## h-HoMnO₃
BEEF-vdW results
ΔH_f: -2.75 eV/atom

## Hg1 O4 S1 (space group Pmn2₁)
DFT (PBE) results
ΔH_f: -0.98 eV/atom
measured: formation enthalpy = -704 kJ/mol (orthorhombic)

## monoclinic MgWO₄
DFT (PBE) results
ΔH_f: -2.43 eV/atom
measured: formation enthalpy = -1515.9 kJ/mol, or -2.6185 eV/atom (monoclinic, 298.15 K)

## Cs2Ba3(P2O7)2 (space group P212121)
vdW-DF3-opt2 results
ΔH_f: -2.77 eV/atom

## Au2 Y1 (space group I4/mmm)
revTPSS results
ΔH_f: -0.82 eV/atom
measured: formation enthalpy = -253.8 kJ/mol, or -0.8768 eV/atom (high-temperature direct synthesis calorimetry)

## LuCo3 (space group R-3m)
vdW-DF-cx results
ΔH_f: -0.22 eV/atom

## KTP-type TlTiO(PO₄)
revPBE+D3 results
remark: D3 may have made this false
ΔH_f: -2.28 eV/atom

## Ba2BiFeS5 (space group Pnma)
DFT (PBE) results
ΔH_f: -1.20 eV/atom

## fluorite-type CoSi₂ (space group Fm-3m)
r²SCAN+D4 results
ΔH_f: -0.44 eV/atom
measured: formation enthalpy = -23.6 kcal/mol (CaF2 type, 298 K)

## ZnTe (space group F-43m)
OFR2 results
ΔH_f: -0.49 eV/atom
measured: formation enthalpy = -28.1 kcal/mol, or -0.609 eV/atom (298 K)

## spinel Sn₃N₄ (space group Fd-3m)
DFT (PBEsol) results
ΔH_f: 0.09 eV/atom

## CuAl₂O₄ spinel
LAK results
ΔH_f: -2.54 eV/atom
measured: formation enthalpy = -1823 kJ/mol (298 K)